{"formula": "β-PbF₂", "xc": "PBE+D3", "longitudinal velocity of sound [km/s]": 3.62, "transverse sound velocity [km/s]": 1.73, "Debye characteristic temperature [K]": 222, "observed": "longitudinal speed of sound 3.407 km/s (fluorite, single crystal, 298 K, Hill average of single-crystal constants, resonance), transverse speed of sound 1.717 km/s (fluorite, single crystal, 300 K, Hill average of single-crystal constants, ultrasonic pulse), Debye temperature 225 K (cubic, single crystal)"}
{"formula": "auricupride (AuCu₃)", "xc": "revTPSS", "longitudinal velocity of sound [km/s]": 4.51, "transverse sound velocity [km/s]": 2.20, "Debye characteristic temperature [K]": 310, "observed": "Debye temperature 285 K (ordered L1_2, calorimetric)"}
{"formula": "CsCl-type FeTi", "xc": "revTPSS", "longitudinal velocity of sound [km/s]": 7.30, "transverse sound velocity [km/s]": 4.11, "Debye characteristic temperature [K]": 582, "observed": "Debye temperature 529 K (CsCl type, Mossbauer lattice temperature from 78-295 K slope, bare Fe atom mass assumed, 57Fe Mossbauer recoil-free fraction)"}
{"formula": "cubic YbB₆", "sg": "Pm3̄m", "xc": "MS2", "longitudinal velocity of sound [km/s]": 6.96, "transverse sound velocity [km/s]": 3.85, "Debye characteristic temperature [K]": 537, "observed": "Debye temperature 763 K"}
{"formula": "Mg2Pb", "sg": "Fm-3m", "xc": "revPBE", "longitudinal velocity of sound [km/s]": 3.52, "transverse sound velocity [km/s]": 2.09, "Debye characteristic temperature [K]": 225, "observed": "Debye temperature 275 K (from elastic constants, from measured elastic constants)"}
{"formula": "H-phase AlTi₂N", "xc": "OFR2", "longitudinal velocity of sound [km/s]": 8.78, "transverse sound velocity [km/s]": 5.39, "Debye characteristic temperature [K]": 755, "observed": "longitudinal speed of sound 8553 m/s (211 MAX phase), transverse speed of sound 5.1 km/s (polycrystal, ultrasonic pulse echo), Debye temperature 730 K (polycrystal, from elastic constants, ultrasonic pulse echo)"}
{"formula": "pyrite-type PtSb2", "sg": "Pa-3", "xc": "vdW-DF-cx", "longitudinal velocity of sound [km/s]": 4.30, "transverse sound velocity [km/s]": 2.38, "Debye characteristic temperature [K]": 277, "observed": "Debye temperature 330 K (pyrite, single crystal, 0 K, calorimetric, approximate)"}
{"formula": "cubic NaBrO₃", "sg": "P2₁3", "xc": "r2SCAN meta-GGA", "longitudinal velocity of sound [km/s]": 4.13, "transverse sound velocity [km/s]": 2.36, "Debye characteristic temperature [K]": 317, "observed": "longitudinal speed of sound 3.954 km/s (cubic, single crystal, 298 K, Hill average of single-crystal constants, adiabatic, ultrasonic pulse), transverse speed of sound 2.236 km/s (cubic, single crystal, 300 K, Hill average of single-crystal constants, adiabatic, ultrasonic pulse), Debye temperature 217 K (from elastic constants, BrO3 counted as one unit)"}
{"formula": "pyrite-type NiSe2", "sg": "Pa-3", "xc": "AM05", "longitudinal velocity of sound [km/s]": 4.91, "transverse sound velocity [km/s]": 2.59, "Debye characteristic temperature [K]": 339, "observed": "Debye temperature 297 K (calorimetric, low-temperature limit)"}
{"formula": "B1 LiCl", "xc": "vdW-DF2", "longitudinal velocity of sound [km/s]": 5.42, "transverse sound velocity [km/s]": 3.13, "Debye characteristic temperature [K]": 394, "observed": "longitudinal speed of sound 5.273 km/s (rock salt, 295 K, Hill average of single-crystal constants, ultrasonic pulse), transverse speed of sound 3.052 km/s (rock salt, 295 K, Hill average of single-crystal constants, ultrasonic pulse), Debye temperature 422 K"}
{"formula": "B2 RhGd", "xc": "revPBE+D3", "longitudinal velocity of sound [km/s]": 3.75, "transverse sound velocity [km/s]": 1.64, "Debye characteristic temperature [K]": 204, "observed": "Debye temperature 198 K (CsCl type, polycrystal, calorimetric, heat pulse calorimetry)"}
{"formula": "tetragonal Cu₂CaBa₂Tl₂O₈", "sg": "I4/mmm", "xc": "BEEF-vdW", "longitudinal velocity of sound [km/s]": 4.34, "transverse sound velocity [km/s]": 2.45, "Debye characteristic temperature [K]": 324, "observed": "Debye temperature 254 K (Tl-2212, polycrystal, calorimetric, low-temperature limit, low-temperature specific heat)"}
{"formula": "orthorhombic CoLuC₂", "sg": "Amm2", "xc": "PBE+D3", "longitudinal velocity of sound [km/s]": 5.86, "transverse sound velocity [km/s]": 3.35, "Debye characteristic temperature [K]": 491, "observed": "Debye temperature 444 K (orthorhombic CeNiC2-type, calorimetric, low temperature specific heat)"}
{"formula": "spinel Cr₂CdSe₄", "xc": "vdW-DF3-opt2", "longitudinal velocity of sound [km/s]": 4.29, "transverse sound velocity [km/s]": 2.07, "Debye characteristic temperature [K]": 244, "observed": "Debye temperature 237 K (polycrystal, calorimetric, low-temperature heat capacity)"}
{"formula": "C15 Bi₂Cs", "xc": "r2SCAN meta-GGA", "longitudinal velocity of sound [km/s]": 2.42, "transverse sound velocity [km/s]": 1.20, "Debye characteristic temperature [K]": 118, "observed": "Debye temperature 123 K (single crystal, calorimetric, low-temperature specific heat)"}
{"formula": "zinc-blende CdS", "sg": "F4̄3m", "xc": "RPBE", "longitudinal velocity of sound [km/s]": 3.98, "transverse sound velocity [km/s]": 1.99, "Debye characteristic temperature [K]": 218, "observed": "CdS (P63mc): longitudinal speed of sound 4.47 km/s, Debye temperature 215 K (from elastic constants, low-temperature limit, T = 0); CdS (wurtzite, P63mc): transverse speed of sound 1.84 km/s"}